{"formula": "C₂H₈IN", "sg": "C2/m", "case": "at a pressure of 3 GPa", "xc": "HSE06+D3(BJ)", "calculated bandgap [eV]": 5.9}
{"formula": "beta-MgMoO₄", "case": "[100] axis strained uniaxially by +4.5%", "xc": "r2SCANh", "calculated bandgap [eV]": 5.0, "observed": "unstrained MgMoO4 (C2/m): band gap = 4.97 eV (single crystal, optical absorption edge)"}
{"formula": "V₂AuAl", "sg": "I4/mmm", "xc": "vdW-DF3-opt1", "calculated bandgap [eV]": 0.0}
{"formula": "CoGe", "sg": "F4̄3m", "xc": "LDA", "calculated bandgap [eV]": 0.0, "observed": "CoGe (P213): band gap = 0 eV (metallic, no gap)"}
{"formula": "scheelite-type LuVO4", "sg": "I41/a", "case": "+0.8% biaxial strain in the (001) plane", "xc": "DD-RSH-CAM", "calculated bandgap [eV]": 5.5, "observed": "unstrained LuVO4 (I41/amd): band gap = 3.8 eV (single crystal)"}
{"formula": "AgIn2BiSe2", "sg": "I-4m2", "xc": "B1WC", "calculated bandgap [eV]": 0.0}
{"formula": "Zr₃NbMg₂C₂", "sg": "P3m1", "case": "ordered, space group P3m1, 17% unlike pairs", "xc": "PBEsol+DMFT", "calculated bandgap [eV]": 0.0}
{"formula": "Ca4Bi4O8IBr3", "sg": "Cm", "xc": "SCAN0", "calculated bandgap [eV]": 5.1}
{"formula": "V₆ReMn", "sg": "Cmmm", "xc": "r2SCAN", "calculated bandgap [eV]": 0.0}
{"formula": "Fe3Ni2", "sg": "P4/mmm", "case": "+0.8% uniaxial strain along [100]", "xc": "HSE06", "calculated bandgap [eV]": 0.0}
{"formula": "WVS₂Se₂", "sg": "P3m1", "xc": "optB88-vdW", "calculated bandgap [eV]": 0.0}
{"formula": "CBrN", "sg": "Pmmn", "case": "on the lattice of CIN", "xc": "HSE06+D3", "calculated bandgap [eV]": 6.6}
{"formula": "Cr₂Mn₃Al", "sg": "P4/mmm", "case": "(100) plane strained biaxially by +0.75%", "xc": "TM", "calculated bandgap [eV]": 0.0}
{"formula": "In₄Ga₃P₃As₄", "sg": "R3m", "case": "at a pressure of 3 GPa", "xc": "HSE06", "calculated bandgap [eV]": 1.0}
{"formula": "Cs₃RbK₂As₂", "sg": "P3m1", "case": "lattice parameters set to Cs₃RbK₂Sb₂ values", "xc": "HSE06", "calculated bandgap [eV]": 0.3}
{"formula": "TiVNi₂Si₄", "sg": "P4/mmm", "case": "ordered, space group P4/mmm, 67% unlike pairs", "xc": "r2SCAN", "calculated bandgap [eV]": 0.0}
{"formula": "BaSbAs", "sg": "P21/m", "case": "-1% uniaxial strain along [001]", "xc": "PBEsol", "calculated bandgap [eV]": 0.0}
{"formula": "Ba₂AgPd₃Zn₄", "sg": "C222", "xc": "OFR2", "calculated bandgap [eV]": 0.0}
{"formula": "Pb₂SnS₃", "sg": "Immm", "case": "relaxed from Immm", "xc": "LDA", "calculated bandgap [eV]": 0.0}
{"formula": "SnSiC₂", "sg": "R3m", "xc": "vdW-DF", "calculated bandgap [eV]": 0.0}
{"formula": "C4H11NO2S", "sg": "Pmn21", "case": "+1.12% shear strain between [100] and [001]", "xc": "rev-vdW-DF2", "calculated bandgap [eV]": 6.1}
{"formula": "BaSeP₂O₈", "sg": "C2/m", "case": "-4.5% (001) biaxial strain, out-of-plane dimension fixed", "xc": "DD-r2SCANH", "calculated bandgap [eV]": 5.3}
{"formula": "TlAlPAs", "sg": "Cm", "case": "lattice parameters set to InAlPAs values", "xc": "HSE06", "calculated bandgap [eV]": 1.1}
{"formula": "Sr₆AsP₂At₃", "sg": "C2/m", "case": "ordered, space group C2/m, 33% unlike pairs", "xc": "PBEsol", "calculated bandgap [eV]": 1.5}
{"formula": "L10 RhMn", "sg": "P4/mmm", "xc": "MVS", "calculated bandgap [eV]": 0.0}
{"formula": "Cs₂CrBr₆", "sg": "Fm3̄m", "case": "[110] axis strained uniaxially by +1%", "xc": "optB88-vdW", "calculated bandgap [eV]": 0.0}
{"formula": "Pu", "sg": "Fddd", "case": "(010) plane strained biaxially by +2.4%", "xc": "HISS", "remark": "doubtful: it relaxed to a cell whose proportions differ from the given one's by over 8%", "calculated bandgap [eV]": 0.0, "observed": "unstrained Pu (γ, orthorhombic, Fddd): band gap = 0 eV (metallic, no gap)"}
{"formula": "NbSe", "sg": "P-6m2", "case": "on the lattice of NbS", "xc": "SCAN", "calculated bandgap [eV]": 0.0}
{"formula": "Mg₂Pt₉Ru", "sg": "P4/mmm", "xc": "HSE06", "calculated bandgap [eV]": 0.0}
{"formula": "SiO₂", "sg": "Cc", "xc": "DD-PBE0", "calculated bandgap [eV]": 10.3, "observed": "SiO2 (phase not stated): band gap = 9.0 eV (300 K)"}
{"formula": "LiZrNO", "sg": "Pmmn", "xc": "LDA", "calculated bandgap [eV]": 1.7}
{"formula": "PtFe₆Ni₇", "sg": "P4/mmm", "xc": "PBEsol", "calculated bandgap [eV]": 0.0}